* HfNi3Ge2 (No. 194), neutral germanium-on-nickel antisite (11-fold site), periodic cell with 36 atoms: r²SCAN+rVV10 density of states within about 0.4 eV of the Fermi level 0.471 states/eV per atom
* YMoN3 (No. 11): HISS+SOC computed smallest direct gap 2.861 eV
* MgPtAs (No. 216), neutral arsenic-on-platinum antisite, periodic cell with 48 atoms: r²SCAN mean outward shift of the defect site's first shell of neighbours 0.141 Å, largest shift of a host atom 0.165 Å
* YSc4 (No. 139), (110) face, 7.0 Å slab: HSE06 (remark: doubtful: it includes the strain energy of another functional's geometry) surface energy 1.10 J/m2
* Ga4NP2As (No. 156), (11-20) face, 3.7 Å slab: HSE06 electron affinity 3.03 eV
* D024 TiPt3 (P63/mmc), (0001) surface, 11.2 Å film: HSEsol computed band gap 0.00 eV
* Ga3AlBAs5 (No. 8), substitutional iron on the gallium site (site 2 of 3), on 1 of 15 sublattice sites: r²SCAN+rVV10 net spin moment of the cell 5 μB, largest spin moment on one atom 3.547 μB
* K2Rb3AuO2Te (No. 25): PBEsol shear modulus (Hill average) 10.52 GPa, Young's modulus (Hill average) 27.36 GPa, highest zone-centre vibration of the computed cell 588.1 cm⁻¹, energy of mixing from K5AuO2Te and Rb5AuO2Te in the P4/mmm structure 7.298 meV/atom, Poisson's ratio (Hill average) 0.300, longitudinal speed of sound in a polycrystal 3.019 km/s
* LaY2Sc2 (No. 127), (101) face, 11.5 Å slab: PET-OMat-S (machine-learned potential) surface energy 0.93 J/m2
* CdHgSe2 (No. 122): HSE06 computed widest gap near the Fermi level 0.626 eV, computed gap between filled and empty levels 0.626 eV
* Ru4RhAl5 (P4/m), (101) surface, 10.8 Å film: N12 (remark: doubtful: it includes the strain energy of another functional's geometry) surface energy 2.92 J/m2
* Zr12InAl3 (No. 123), neutral missing zirconium atom (site 3 of 5), periodic cell with 32 atoms: SOGGA density of states within about 0.4 eV of the Fermi level 0.937 states/eV per atom
* HfZrSn2S8, (100) film, about 12 Å thick, with Se for the outermost S: PBEsol ionization potential 5.69 eV
* CrHfCN (Cm), neutral Cr vacancy, 32-atom cell: HSEsol (remark: doubtful: the moment doesn't fit the electron count, so bands are partly filled on this k-mesh) computed gap between filled and empty levels 0.000 eV, net spin moment of the cell 5.5 μB, largest spin moment on one atom 2.720 μB
* Ca2Pd2AsP (No. 8): PET-OMat-S (machine-learned potential) energy of mixing from CaPdAs and CaPdP in the P-6m2 structure 0.650 meV/atom
* AuZn (No. 198): LDA computed band gap 0.00 eV [observed: AuZn (CsCl type, Pm-3m): band gap 0 eV (a metal, no gap)]
* IrIn2BiO8 (No. 65), (010) face, 6.9 Å slab: r²SCAN (remark: not the ground state) electron affinity 6.14 eV
* Pd3Se2 (No. 63), substitutional chlorine on the selenium site (8-fold site), on 1 of 12 sublattice sites: rev-vdW-DF2 density of states within about 0.4 eV of the Fermi level 0.617 states/eV per atom
* zircon-type scandium orthovanadate, substitutional yttrium on the vanadium site, on 1 of 6 sublattice sites: GW (G0W0 from PBE) computed widest gap near the Fermi level 4.434 eV, computed gap between filled and empty levels 4.434 eV [observed: undoped ScVO4 (I41/amd): optical gap 3.49 eV (77 K, lowest band of the luminescence excitation spectrum)]
* SrNi2Ga2, (101)-cut slab, thickness: approx. 12 Å, indexing: ordered cell, substitution: Si for outermost Ga: r²SCAN work function 4.29 eV
* La4Zn2O (No. 139): LDA (remark: doubtful: it includes the strain energy of another functional's geometry) formation energy -0.96 eV/atom
* TiVFeCo (F-43m), (110) surface, 4.1 Å film: PBEsol+SOC (remark: doubtful: it includes the strain energy of another functional's geometry) surface energy 2.31 J/m2
* Nb2Te3 (No. 11), (010) face, 5.4 Å slab: PBEsol electron affinity 4.63 eV
* Li4SrAs2 (No. 166), (11-20) face, 8.7 Å slab: PBEsol ionization potential 3.75 eV